First-principles data

rocksalt AgF by PET-MAD-S 1.6 (machine-learned potential) -> energy of formation -1.2 eV/atom; vs experiment: formation enthalpy = -204.6 kJ/mol, or -1.06 eV/atom (rock salt (B1), 298.15 K)
CrNb2CN2 (Imm2) by LDA (remark: doubtful: it includes the strain energy of another functional's geometry) -> energy of formation -0.9 eV/atom
Ta5ZrC3Si3 (Cm) by SevenNet-0 (machine-learned potential) -> energy of formation -0.6 eV/atom
HfSiO4 (I4_1md) by SevenNet-l3i5 (machine-learned potential) -> energy of formation -2.9 eV/atom; vs experiment: HfSiO4 (hafnon (zircon structure), I41/amd): formation enthalpy = -2050.6 kJ/mol, or -3.5422 eV/atom (298 K, drop solution calorimetry)
InBN2 (P3m1) by PET-OMAD-S (machine-learned potential) -> energy of formation 0.0 eV/atom
MgCdSiGeO6 (R3) by SevenNet-0 (machine-learned potential) -> energy of formation -2.0 eV/atom
Ca2BiNbO6 (Amm2) by r2SCAN+rVV10 -> energy of formation -2.6 eV/atom
MoPt2-type VPt2 by SCAN (remark: doubtful: it includes the strain energy of another functional's geometry) -> energy of formation -0.7 eV/atom; vs experiment: formation enthalpy = -111.6 kJ/mol (direct synthesis calorimetry at 1473 K)
PdAgSn8 (C222) by TPSS (remark: doubtful: it includes the strain energy of another functional's geometry) -> energy of formation -0.2 eV/atom
Hf5Si4N (R-3m) by PBEsol -> energy of formation -0.7 eV/atom
Zn4Se3Te (P3m1) by SevenNet-l3i5 (machine-learned potential) -> energy of formation -0.6 eV/atom
ZrNb2TiSi4 (Pmm2) by PET-OMAD-S (machine-learned potential) -> energy of formation -0.5 eV/atom
Cu2SnS3 (Cm), Cm order by PBEsol+D3(BJ) (remark: doubtful: it includes the strain energy of another functional's geometry) -> energy of formation -0.4 eV/atom; vs experiment: Cu2SnS3 (phase not stated): formation enthalpy = -263.79 kJ/mol (298 K, from measured reaction enthalpy plus reference data)
TaSiGe2 (P3m1) by PBEsol (remark: doubtful: it includes the strain energy of another functional's geometry) -> energy of formation 0.6 eV/atom
V3Fe2Si (Fd-3m) by PBE -> energy of formation -0.3 eV/atom
La4InSnSi4 (P4/m) by AM05 (remark: doubtful: it includes the strain energy of another functional's geometry) -> energy of formation -0.7 eV/atom